DFT results

| compound | space group | system | theory | remark | result | experiment |
|---|---|---|---|---|---|---|
| PtPdSi | F-43m | (110) slab, 10.1 Å thick layer | DFT (PBE) | - | WF 5.03 eV | - |
| Mn2O3 | Ia-3 | - | BLYP | - | theoretical largest spacing between adjacent energy levels near the Fermi level 0.310 eV; theoretical energy gap between occupied and unoccupied states 0.000 eV | Mn2O3 (Ia-3): band gap = 1.4 eV (film, optical absorptance) |
| Ta3NbC2 | P2/m | - | DFT (PBEsol) | - | electronic DOS in a window of about ±0.4 eV centered on the Fermi energy 0.332 states/eV per atom | - |
| B2 CoAl | Pm-3m | neutral Co-site vacancy (V_Co), supercell of 32 atoms | DFT (PBE) | doubtful: the average over energy may be far from the value at the Fermi level itself, and can even change the other way | electronic DOS in a window of about ±0.4 eV centered on the Fermi energy 0.463 states/eV per atom | - |
| B20 CoSi | - | (001) slab, 8.8 Å thick layer | RPBE | doubtful: it includes the strain energy of another functional's geometry | E_surf 1.67 J/m² | - |
| GeSiC | Imm2 | - | PET-OMat-S (machine-learned potential) | - | volume per atom 14.5 Å^3/atom | - |
| Heusler VFe2Al | - | substitutional Mn on the Fe site (Mn_Fe), 1 out of 16 | DFT (PBEsol) | - | energy of substitution 0.40 eV | - |
| Si3Ge | P-4m2 | - | GFN1-xTB (tight binding) | - | volume per atom 22.6 Å^3/atom | - |
| beta-Ge3N4 | P63/m | (0001) surface, 7.7 Å film | DFT (PBEsol) | - | conduction band minimum below the vacuum level 5.14 eV | - |
| Mg3ZnO4 | P4/mmm | (110) slab, 10.6 Å thick layer | DFT-LDA | - | ionization potential 5.12 eV | - |
| MgZn2O3 | Cmc21 | (100) slab, 9.7 Å thick layer | DFT (PBEsol) | - | conduction band minimum below the vacuum level 4.54 eV | - |
| 2H beta-GaSe | - | - | DFT-LDA | - | volume per atom 23.8 Å^3/atom | volume = 24.13 Å³/atom (diffraction) |